| Crystal | Space group | System | Theory | Remark | Result | experiment |
|---|---|---|---|---|---|---|
| Bi2Te3 | R-3m | sheet, 2 layers | PBEsol+D3(BJ) | - | computed electronic band gap 0.61 eV | Bi2Te3 (R-3m): band gap = 0.1 eV (film, 2 layers, Scanning tunnelling spectroscopy) |
| WVO4 | Cmmm | (010) surface, 13.7 Å film | DFT-PBE | - | average nearest-neighbor distance 1.949 angstrom; separation of the film's two opposite outermost atomic planes 13.20 angstrom; minimum interatomic distance 1.848 angstrom | - |
| Ge2CO2 | I-4m2, No. 119 | V_Ge^0, 25-atom supercell, referenced to the pure elements | PBE+D3 | doubtful: it includes the strain energy of another functional's geometry | defect formation energy 7.93 eV | - |
| ZrNb2 | Fmmm, No. 69 | (010) surface plane, slab thickness = 14.8 Å | r2SCAN+SOC | - | computed electronic band gap 0.00 eV | - |
| Sn3Ag4In5 | Cm, No. 8 | - | DFT-PBEsol | - | E_f -0.05 eV/atom | - |
| SnSi2Ge3 | P3m1, No. 156 | Bi_Sn, 1-in-4 replacement | DFT-PBEsol | doubtful: it includes the strain energy of another functional's geometry | substitution energy E_sub 0.90 eV | - |
| In2Al3P4As | R3m | - | DFT-PBEsol | - | lattice parameter a 4.013 angstrom; lattice parameter c 49.13 angstrom; volumetric mass density 3.704 g/cm^3; average nearest-neighbor distance 2.404 angstrom; minimum interatomic distance 2.354 angstrom | - |
| InGaSbAs | R3m | - | DFT (r2SCAN) | - | computed electronic band gap 0.21 eV | - |
| FePd | P63/mmc | (10-10) surface, 4.6 Å film | MEAM (force field) | - | surface energy 1.80 J/m² | - |
| Nb5Si3 | Fmmm, No. 69 | Zn_Si (10-fold site), 1-in-12 replacement | DFT-PBEsol | - | lattice parameter a 9.273 angstrom; b-axis length 9.273 angstrom; lattice parameter c 11.79 angstrom; average distance from the impurity site to the 10 nearest atoms 2.786 angstrom; change in cell volume per atom 0.320 % | - |
| In2AlAs3 | I-4m2, No. 119 | P_As (next to 2 Al and 2 In), 1-in-15 replacement | HSE06@PBE | - | computed largest Eg near the Fermi energy 0.972 eV; computed E_gap (HOMO-LUMO) 0.972 eV | - |
| BaMoS4 | I41/a, No. 88 | (001) surface plane, slab thickness = 12.2 Å | HSE06@PBE | - | IP 6.36 eV | - |
| Pt2Pd2Te7S | Pm | middle pair | PET-MAD-S 1.6 (machine-learned potential) | - | energy change ΔE on forming the pair from isolated defects 0.023 eV | - |
| SrZn2Sb2 | P-3m1, No. 164 | - | PBE+D3 | - | density of states within about 0.4 eV of the Fermi energy 0.060 states/eV per atom | - |
| O3-NaCoO2 | R-3m, No. 166 | - | PET-OMat-S (machine-learned potential) | - | atomic volume 9.6 A^3/atom | - |
| Zr3RhCu2 | Cmmm, No. 65 | (100) surface plane, slab thickness = 4.5 Å | DFT-PBEsol | - | density of states within about 0.2 eV of the Fermi energy 1.326 states/eV per atom | - |